Simulation summary

Compound & Space group & System & measured & Theory & Remark & Volume [Å³ per atom] \\
\hline
ReFeNi & P3m1 & - & - & r2SCAN meta-GGA & not the ground state; doubtful & 13 \\
rock-salt ZnS & - & - & ZnS (16-layer polytype, P63mc): volume 19.78 Å³/atom (diffraction) & r2SCAN meta-GGA & - & 16 \\
Sr$_{2}$Zn$_{4}$AlInSi$_{2}$ & #5 & - & - & r2SCAN+SOC & - & 20 \\
Ge$_{3}$C & #166 & +2.4% biaxial strain in the (0001) plane & - & HSE06 hybrid DFT & - & 18 \\
BaCaIrAgN & #74 & - & - & BEEF-vdW & - & 23 \\
Cd2Pb3S3Se2 & Imm2 & - & - & HSE06 hybrid DFT & - & 33 \\
ordered Si$_{0.5}$Ge$_{0.5}$ & #166 & - & - & r2SCAN+SOC & - & 21 \\
ordered BaS$_{0.25}$Se$_{0.75}$ & #65 & - & - & PET-OMat-S (machine-learned potential) & - & 36 \\